First-principles data

PET-OMat-S (machine-learned potential) predicts that cubic HfMnAuRh (No. 216) has a mean atomic volume of 17.0 A^3/atom.
PBEsol gives tetragonal LaRuMnSi2 (No. 119) a mean atomic volume of 17.0 A^3/atom.
r2SCAN predicts that tetragonal Cu3AsSe4 (No. 121) (+3.6% shear, axes [100] and [001]) has an avg. NN distance r_NN of 2.387 angstrom, a shortest Cu nearest-neighbour distance of 2.374 angstrom and a distance from Cu to its farthest first-shell neighbor of 2.413 angstrom.
r2SCAN gives tetragonal IrRh2Pt12 (No. 87) (P = 5 GPa) an a-axis length of 6.169 angstrom, a unit-cell parameter c of 11.67 angstrom, a density of 20.49 g cm⁻³, an avg. NN distance r_NN of 2.742 angstrom, a shortest Pt nearest-neighbour distance of 2.741 angstrom and a distance from Pt to its farthest first-shell neighbor of 2.801 angstrom.
r2SCAN predicts that BaTl2Se2O8 (R-3m) (+3.6% shear strain between [0001] and [11-20]) (remark: doubtful) has a hole effective mass m_h* harmonically averaged over directions of 2.175 m₀.
GW (G0W0@HSE06) gives Mg5SSe4 (Immm) a computed electronic band gap of 3.38 eV.
TM gives rock-salt yttrium(III) nitride (No. 225) (+0.75% strain applied along the [001] axis) a mean atomic volume of 14.7 A^3/atom. In the lab, unstrained YN (Fm-3m) shows a volume of 14.50 Å³/atom (diffraction).
GLLB-SC predicts that rhombohedral Zn3Ga2Se6 (No. 146) has an electron effective mass of 0.17 m₀.